KAgCO3 (Ibca): theory against experiment

Volume. Experiment gives 14.58 Å³/atom (293 K, diffraction). Calculations give 14.36 Å³/atom with r2SCANh, 13.89 Å³/atom with r2SCAN+rVV10 and 14.34 Å³/atom with r²SCAN.